First-principles data

Crystal  Symmetry  System  Theory  Remark  Result  lab value
tetragonal NaAg4Cl5  I4/mmm  uniaxial strain ε = +0.75% along [001]  HSE06 hybrid DFT  -  unit cell dimension a 3.958 Å; c lattice constant 28.25 Å; density 4.740 g/cm^3; nearest-neighbor distance averaged over all atoms 2.799 Å; minimum distance from Na to its nearest neighbors 2.799 Å; maximum first-shell bond length around sodium 2.844 Å  -
trigonal ZrNi2P2  P-3m1  -  SCAN+rVV10  -  electronic density of states near the Fermi level (within about 0.2 eV) 0.714 states/eV per atom  -
triclinic MoN2F4  P-1  uniaxial strain ε = -0.8% along [100]  DFT-LDA  -  largest atomic spin magnetic moment 0.968 μB  -
hexagonal BaNiCu  P-6m2  -  DFT (PBEsol)  -  resistivity ρ at 300 K 14.3 μΩ-cm  -
tetragonal Ta3W2Ru  P4/mmm  -  SevenNet-l3i5 (machine-learned potential)  -  heat of formation -0.19 eV atom⁻¹  -
tetragonal Ta2Pt  I4/mmm  -  N12  -  mean atomic volume 16.6 A^3/atom  -
monoclinic Cd3Zn2STe4  Cm  -3.6% equibiaxial strain in (010)  DFT (PBEsol)  -  mean atomic volume 28.3 A^3/atom  -
orthorhombic ZrVCu  Imma  -  BEEF-vdW  doubtful: it includes the strain energy of another functional's geometry  heat of formation 0.02 eV atom⁻¹  -
NbMo  Pm-3m  -  r2SCAN-L  -  electronic density of states near the Fermi level (within about 0.2 eV) 0.610 states/eV per atom; average Fermi velocity 8.012 10⁵ m/s  -
rhombohedral Au  R-3m  -  r2SCAN meta-GGA  -  density 18.59 g/cm^3; nearest-neighbor distance averaged over all atoms 2.892 Å; unit cell dimension a 2.892 Å; c lattice constant 21.86 Å; shortest Au nearest-neighbor distance 2.892 Å  Au (fc cubic, Fm-3m): density = 19.3 g/cm³ (293 K)
monoclinic SnWS4  Cm  -  HSE06 hybrid DFT  doubtful: it includes the strain energy of another functional's geometry  heat of formation -0.27 eV atom⁻¹  -
rhombohedral Ga3AlP3Sb  R3m  -  DFT (PBEsol)  -  C44 36.38 GPa; isotropic Poisson ratio (VRH) 0.260; Vickers hardness (empirical model) 6.174 GPa; vL (polycrystal) 5.471 km/s; transverse sound velocity vt of the polycrystalline aggregate 3.114 km/s; θD from elastic constants 366.7 K  -
tetragonal IrAuSn4  P4/mmm  -  rVV10  -  electronic density of states near the Fermi level (within about 0.2 eV) 0.459 states/eV per atom  -
cubic HfCuRhIn  F-43m  -  DFT (PBEsol)  -  electronic density of states near the Fermi level (within about 0.2 eV) 0.603 states/eV per atom; average Fermi velocity 4.228 10⁵ m/s; shear modulus (VRH average) 44.18 GPa; polycrystalline Young's modulus (Hill) 121.6 GPa; C11 191.2 GPa; C12 149.1 GPa  -
rhombohedral BeCd3S2Se2  R3m  -  r2SCAN meta-GGA  -  mean atomic volume 24.1 A^3/atom  -
tetragonal NiZnGe  P4/nmm  -  r2SCAN meta-GGA  -  heat of formation -0.16 eV atom⁻¹  -
B2 CoAl  Pm-3m  -  DFT (PBEsol)  without LO-TO splitting  highest-frequency Γ mode without LO–TO splitting 342 cm-1  -
tetragonal SrZn2P  I-4m2  cell parameters taken from SrAu2P  r2SCAN+rVV10  -  theoretical bandgap energy 0.00 eV  -
tetragonal Ta3WMo2  P4/mmm  -  HSE12s  -  theoretical bandgap energy 0.00 eV  -
trigonal TiSn3S6Te2  P3m1  uniaxial strain ε = -3% along [11-20]  rVV10  without LO-TO splitting  highest-frequency Γ mode without LO–TO splitting 330 cm-1  -
orthorhombic ZrO2  Pca21  +0.5% equibiaxial strain in (010)  PET-OMat-S (machine-learned potential)  -  mean atomic volume 11.7 A^3/atom  unstrained ZrO2 (Pca21): volume = 11.28 Å³/atom (diffraction)
monoclinic In4Se3S3  Cm  -  RS-DDH  -  theoretical bandgap energy 1.61 eV  -
tetragonal ZnSnSb2  I-42d  -0.75% equibiaxial strain in (110)  optB88-vdW  -  energy relative to the unstrained structure 0.934 meV/atom; average of the two in-plane principal stresses (tension taken as positive) -0.623 GPa  -
tetragonal RbAg3Mg4Sb4  I4mm  -  r2SCAN meta-GGA  -  heat of formation -0.22 eV atom⁻¹  -